Simulation summary

| formula | symmetry | case | theory | result | experiment |
|---|---|---|---|---|---|
| Co2 Y1 | Cmcm | - | PBE | cell volume per atom 16.5 Å³/atom | Co2 Y1 (Fd-3m): volume = 15.65 Å³/atom (diffraction) |
| Nb3B4 | Immm | temperature: 1600 | PET-MAD, by classical dynamics at 300 K | linear thermal expansivity at room temperature by molecular dynamics using a universal machine-learned force field 6.6 10⁻⁶/K | - |
| Be2 F7 Li1 Na2 | P-42_1m | - | DD-r2SCANH | theoretical bandgap energy 13.99 eV | - |
| CsKH2 | R-3m | start: HSE06 | GW (G0W0@HSE06) | theoretical bandgap energy 5.30 eV | - |
| LiLaSn2 | Cmcm | - | r2SCAN | cell volume per atom 25.3 Å³/atom | - |
| O6 Pb2 Tc1 V1 | P4/mbm | - | r2SCAN | cell volume per atom 12.2 Å³/atom | - |
| Ca1 Ge2 Os2 | I4/mmm | - | r2SCAN | total magnetic moment per atom 0.00 μB/atom | - |
| CsCl-type LiPd | - | - | PBE | cell volume per atom 13.4 Å³/atom | volume = 13.31 Å³/atom (diffraction) |